zinc-blende MgSe (space group F-43m); TASK; calculated band gap: 5.03 eV [lab value: band gap = 4.05 eV (zinc blende, 300 K)]
AsNO (space group #24), lattice parameters set to PNO values; PBEsol; calculated band gap: 2.23 eV
cubic barium stannate; LDA; calculated band gap: 1.02 eV [lab value: band gap = 2.95 eV (cubic perovskite, single crystal, optical transmission)]
ZnPt₂Ga (space group #139); MS2; calculated band gap: 0.00 eV
Ga3AlSeTe2S3 (space group Cm); HSE06; calculated band gap: 0.60 eV
MgCd3S2Se2 (space group R3m); r2SCAN; calculated band gap: 0.59 eV
SrAg₂SiS₃Se (space group #1); r2SCAN0+SOC; calculated band gap: 2.47 eV
RbSbO₂ (space group #15), lattice parameters set to CsSbO₂ values; HSE06; calculated band gap: 3.27 eV
Mg₃Zn₃S₂Te₄ (space group #156); PBEsol; calculated band gap: 0.54 eV
Ru₄NiPdAl₄ (space group #38); HISS; calculated band gap: 0.00 eV
Pt8Ni2ZnHg (space group I4/mmm); HSE06; calculated band gap: 0.00 eV
InCu2Sb (space group Pmmm); OFR2; calculated band gap: 0.00 eV
BaTiAs₂ (space group #194), +3.6% biaxial strain in (0001), no Poisson relaxation; HISS; calculated band gap: 0.00 eV
Mo₃Ir (space group #223), at p = 7.5 GPa; HSE06; calculated band gap: 0.00 eV [lab value: Mo3Ir (Pm-3n) at ambient pressure: band gap = 0 eV (a metal, no gap)]
MgHfN₂ (space group #166), -1.5% [0001] uniaxial strain, lateral dimensions fixed; GLLB-SC; calculated band gap: 2.73 eV
Zr2NTe (space group P63/mmc); TM; calculated band gap: 0.00 eV
scandium digermanide (space group #63), +3.6% axial strain in the [001] direction; HSE06; calculated band gap: 0.00 eV [lab value: unstrained ScGe2 (Cmcm): band gap = 0 eV (a metal, no gap)]
Zr₂TiO (space group #15); r2SCAN; calculated band gap: 0.00 eV
In₄AlP₄Sb (space group #44); PBEsol; calculated band gap: 0.28 eV
Pt₂Zn₂Si (space group #164); HSE06; calculated band gap: 0.00 eV
WIr (space group #65); r2SCAN+SOC; calculated band gap: 0.00 eV
La₃Se₂SF₃ (space group #155), lattice parameters set to Y₃Se₂SF₃ values; optB86b-vdW; calculated band gap: 1.07 eV
Cd₃Zn₂Se₃STe (space group #8), +1% axial strain in the [010] direction; LDA; calculated band gap: 0.21 eV
RuCuAl (space group #69); PBEsol; calculated band gap: 0.00 eV